Computed values

Compound & Space group & System & Functional & Computed band gap E$_g$ [eV] & lab value \\
\hline
orthorhombic Si$_2$As$_2$O & Cmc2$_1$, No. 36 & - & WC & 1.00 & - \\
magnesium aluminium oxide spinel & - & - & DFT-PBE & 5.35 & - \\
epsilon-Ti2N & P42/mnm & +2.4% biaxial strain in the (001) plane & AM05 & 0.00 & - \\
c-boron monophosphide & - & +0.8% uniaxial deformation along [001] & GW (G₀W₀@PBE) & 1.86 & unstrained BP (F-43m): band gap 2.1 eV \\
cubic OsSi (osmium monosilicide) & Pm$\bar{3}$m, No. 221 & - & DFT-PBE & 0.00 & OsSi (P213): band gap 0.34 eV (direct) \\
cubic BN (boron nitride) & F$\bar{4}$3m, No. 216 & +3% (001) biaxial strain, out-of-plane dimension fixed & PBEsol+D3(BJ) & 3.72 & unstrained BN (cubic, F-43m): band gap 6.4 eV \\
wurtzite germanium carbide & - & +1% (0001) biaxial strain & mBJ & 3.07 & - \\
hexagonal AgScO$_2$ & P6$_3$/mmc, No. 194 & - & HSE03 & 3.40 & AgScO2 (R-3m): optical gap 3.8 eV (powder, diffuse reflectance) \\
zinc-blende cadmium monosulfide & F$\bar{4}$3m, No. 216 & P = 4 GPa & DFT-HSE06 & 2.00 & CdS (sphalerite, F-43m) at ambient pressure: band gap 2.42 eV (298 K) \\
perovskite potassium metatantalate & - & -0.75% (001) biaxial strain & GW (G₀W₀@PBE) & 3.30 & unstrained KTaO3 (Pm-3m): band gap 3.42 eV \\
rhombohedral KLaO$_2$ & R$\bar{3}$m, No. 166 & - & DFT (LDA) & 3.60 & - \\
zinc-blende aluminium arsenide & - & - & DFT-HSE06 & 2.29 & band gap 2.16 eV (298 K) \\
tetragonal MgZnO$_2$ & P4/mmm, No. 123 & +2.4% (110) biaxial strain & GW (G₀W₀@PBE) & 3.11 & MgZnO2 (alloy, P63mc): band gap 4.5 eV (film) \\
cubic MgTe (magnesium telluride) & F$\bar{4}$3m, No. 216 & - & WC & 2.33 & band gap 3.6 eV \\
tetragonal AlBP$_2$ & P$\bar{4}$m2, No. 115 & -0.75% (110) biaxial strain & PBE0@PBE & 1.88 & - \\
zinc-blende cadmium(II) selenide & F$\bar{4}$3m, No. 216 & - & HSEsol & 1.35 & band gap 1.7 eV (zincblende, 300 K) \\